First-principles data

BeInAlSiAs4 [I-4] by r²SCAN+rVV10 -> volume 21.8 Å³/atom
Li7Si2 (lithium silicide) [P-3m1] by r²SCAN -> volume 14.8 Å³/atom
Ra2PdV2O8 (radium palladium vanadium oxide) [C2/m] by r²SCAN -> volume 18.6 Å³/atom
Tl2GaGe2Si2BO12 [I41] by r²SCAN -> volume 14.4 Å³/atom
ZrS3 (zirconium sulfide) [P21/m] by r²SCAN+rVV10 -> volume 20.9 Å³/atom
Cd2SnSiAs4 [I-4] by r²SCAN+rVV10 -> volume 25.8 Å³/atom
SnBrF [Pnma] by B3LYP -> volume 56.7 Å³/atom
YRu3B2 (yttrium ruthenium boride) [P6/mmm] by GGA-PBEsol -> volume 12.9 Å³/atom; vs measured: volume = 13.13 Å³/atom (diffraction)